Calculated properties

At the DFT (r2SCAN) level, In_Mg (site 2 of 3) in trigonal ordered Mg0.5Zn0.5O in No. 156 (1 out of 9) shows a calculated highest occupied to lowest unoccupied eigenvalue gap of 0.000 eV.
At the DFT (r2SCAN) level, S_O (site 3 of 8) in monoclinic ordered Mg0.875Zn0.125O in No. 8 (1 out of 32) shows a lattice constant a of 21.22 Å, a unit-cell parameter b of 3.299 Å, a unit-cell parameter c of 5.708 Å, a mean dopant–neighbour distance over the 4 closest atoms of 2.316 Å and a relative change in volume per atom of 1.962 %.
According to DFT (r2SCAN), As_P (site 2 of 2) in rhombohedral ZrP in No. 160 (1 out of 14) has a ΔE_sub of 0.69 eV.
According to hybrid DFT (HSE06), a (100)-oriented slab of Ni2AuGa (approximately 9 Å thick, indexed in the ordered unit cell, with Pd on the outermost Ni sites) (remark: doubtful) has a work function of 4.28 eV.
According to DFT (r2SCAN), vanadium replacing Ti in orthorhombic TiSi3C4 in No. 38 (1 out of 6) has a lattice constant a of 3.127 Å, a unit-cell parameter b of 6.300 Å, a unit-cell parameter c of 8.922 Å, a mean dopant–neighbour distance over the 4 closest atoms of 1.953 Å and a relative change in volume per atom of -0.363 %.
According to DFT (r2SCAN), rhombohedral Ni3Fe in No. 166 has an electronic density of states near the Fermi level (within about 0.2 eV) of 0.930 states/eV per atom, an average electron speed at the Fermi level of 3.451 10⁵ m/s, a spin polarization near E_F of -70.35 % and a max. atomic spin moment m_s of 2.898 μ_B. In experiments on Ni3Fe (Pm-3m), the ordered moment is 2.75 μB (for Fe, neutron diffraction).
According to HISS+SOC, a (100)-oriented slab of CsHSe (approximately 10 Å thick, indexed in the ordered unit cell, with Rb on the outermost Cs sites) has a valence band maximum below the vacuum level of 5.13 eV.
According to vdW-DF-cx, Vac_Cs× in Dion–Jacobson layered perovskite CsBiNb2O7 (44-atom supercell, referenced to the pure elements) (remark: doubtful: it includes the strain energy of another functional's geometry) has a defect formation energy of 5.61 eV.
According to r2SCAN+SOC, N_As (site 2 of 2) in tetragonal In4PAs2Sb in No. 82 (1 out of 8) (remark: doubtful: it includes the strain energy of another functional's geometry) has a ΔE_sub of 1.95 eV.
At the DFT (r2SCAN) level, Pt_Al× (next to 6 Al, 1 Ni, 3 Pt and 4 Rh) in rhombohedral Rh2PtNiAl4 in No. 166 (32-atom supercell) shows a mean outward relaxation of the nearest neighbours around the defect of 0.032 Å and a maximum host-atom displacement of 0.297 Å.
According to DFT (r2SCAN), Se_Te× (site 1 of 3) in trigonal Cd5ZnSe3Te3 in No. 156 (36-atom supercell, referenced to the pure elements) has a defect formation energy of -0.49 eV.
At the r2SCAN+rVV10 level, a freestanding sheet of monoclinic TiSnPtS6 in No. 8 (2-layer-thick film) (remark: doubtful) shows an electron affinity (EA) of 5.33 eV.
At the MACE-MPA-0 (machine-learned potential) level, cubic ScZr3O in No. 221 shows a polycrystalline longitudinal sound velocity of 5.562 km s⁻¹, a transverse sound velocity v_t of the polycrystalline aggregate of 3.123 km s⁻¹ and a θ_D^el of 388.8 K.
At the optB86b-vdW level, Sr_Mg in orthorhombic MgSiN2 (1 out of 8) shows a calculated largest eigenvalue gap in the neighborhood of the Fermi level of 3.700 eV and a calculated highest occupied to lowest unoccupied eigenvalue gap of 3.700 eV. In the lab, undoped MgSiN2 (wurtzite-type superstructure, orthorhombic, Pna21) shows a band gap of 5.6 eV (powder, X-ray absorption and emission spectroscopy).
At the DFT (r2SCAN) level, the trigonal LaNiO6I (11-20) surface in No. 149 (10.4 Å thick) shows an electron affinity (EA) of 5.56 eV.
At the r2SCAN+D3(BJ) level, the trigonal CdZn2S2Te (11-20) surface in No. 156 (4.1 Å thick) shows a valence band maximum below the vacuum level of 6.00 eV.
At the r2SCAN-L level, cubic Ca2ScSbO6 in No. 225 shows an electron effective mass m* of 0.42 m0.
At the DFT-PBEsol level, a neutral Zn vacancy in Li2MgZnN2 in R3m (24-atom cell, from the pure elements) shows a defect formation energy of 2.70 eV.
According to DFT-PBEsol, Mg_Sc in rhombohedral Sc2Pd4ZnIn in No. 166 (1 out of 8) has an electronic density of states near the Fermi level (within about 0.4 eV) of 0.521 states/eV per atom.
At the DFT-PBEsol level, Li_Ag in tetragonal Mg4La5Ag in No. 123 (1 out of 4) shows an electronic density of states near the Fermi level (within about 0.4 eV) of 1.030 states/eV per atom.
At the DFT (r2SCAN) level, orthorhombic CaAg2GeF8 in No. 65 shows an enthalpy of formation of -2.52 eV/atom.
According to DFT-PBEsol, the double perovskite MgLa2RhO6 (010) surface (5.6 Å thick) has a net magnetic moment μ of 0.10 μ_B/atom.
At the DFT (r2SCAN) level, Ba_Cs (site 2 of 3) in tetragonal ordered Cs1.5K0.5S in No. 115 (1 out of 12) shows a ΔE_sub of 0.14 eV.
At the DFT-PBEsol level, Pt_Ir in tetragonal IrRhCoAl3 in No. 99 (1 out of 4) shows a ΔE_sub of 0.17 eV.
According to PET-MAD-S 1.6 (machine-learned potential), Vac_Y× (next to 2 Al and 4 Cl) in triclinic Y4AlCl5 in No. 2 (30-atom supercell, referenced to the pure elements) has a defect formation energy of 1.22 eV.
At the hybrid DFT (HSE06) level, the (100) surface of InAlBP3 in Pmn21 (11.1 Å film) shows a calculated E_gap of 1.68 eV.
According to hybrid DFT (HSE06), As_Al× (site 1 of 4) in orthorhombic ordered Ga0.125Al0.875As in No. 38 (64-atom supercell) (remark: doubtful) has a calculated largest eigenvalue gap in the neighborhood of the Fermi level of 0.937 eV.
At the DFT-PBEsol level, Re_Hf in CdI2-type HfS2 (1 out of 9) shows a calculated largest eigenvalue gap in the neighborhood of the Fermi level of 0.283 eV and a calculated highest occupied to lowest unoccupied eigenvalue gap of 0.283 eV. In the lab, undoped HfS2 (P-3m1) shows a band gap of 1.9 eV.
According to DFT (r2SCAN), monoclinic In2Al5GaP6Sb2 in No. 6 has an enthalpy of formation of -0.46 eV/atom.
According to DFT-PBEsol, the tetragonal SrRh2Sn2 (100) surface in No. 139 (4.4 Å thick) has a calculated E_gap of 0.00 eV.
At the hybrid DFT (HSE06) level, H_i× in tetragonal LaGa6Al in No. 123 (32-atom supercell) shows an electronic density of states near the Fermi level (within about 0.4 eV) of 0.286 states/eV per atom.
According to hybrid DFT (HSE06), the monoclinic Mg3Y4Ru2 (110) surface in No. 10 (3.4 Å thick) has a calculated E_gap of 0.00 eV.